First-principles data

Q: What does r2SCAN+rVV10 give for the (11-20) surface plane of trigonal RuLiRbF<sub>6</sub> (P312) (7.9 Å slab)?
A: The largest spin moment on one atom is 2.393 μB.

Q: What does r2SCAN meta-GGA give for the P(S) defect (site 2 of 3) in orthorhombic K₃HWOS₄ (Pmn2₁) (1 out of 16) (remark: doubtful: two programs disagree under PBEsol)?
A: The largest spin moment on one atom is 0.115 μB.

Q: What does DFT-LDA give for monoclinic InAlCr<sub>2</sub>Se<sub>6</sub> (Cm)?
A: The largest spin moment on one atom is 2.795 μB.

Task: estimate the r2SCAN meta-GGA result for the (001) surface of VSiO3 (C2/c) (9.9 Å film) (remark: not the ground state).
Answer: largest spin moment on one atom 2.357 μB

Task: estimate the r2SCAN meta-GGA result for the (010) surface plane of orthorhombic V<sub>2</sub>NiO<sub>6</sub> (Amm2) (5.3 Å slab).
Answer: largest spin moment on one atom 1.552 μB

Q: What does DFT-LDA give for monoclinic MnAt<sub>2</sub> (C2/m)?
A: The largest spin moment on one atom is 4.716 μB.

Q: What does LDA+U+SOC give for cubic NdP (Fm-3m)?
A: The largest spin moment on one atom is 2.792 μB and the largest orbital moment on one atom, in size is 3.112 μB.
In experiments on NdP (Fm-3m), the ordered moment is 1.83 μB (for Nd, by neutron diffraction, on a powder).

Task: estimate the MS0 result for orthorhombic CdGdCsSe<sub>3</sub> (Cmcm).
Answer: largest spin moment on one atom 6.841 μB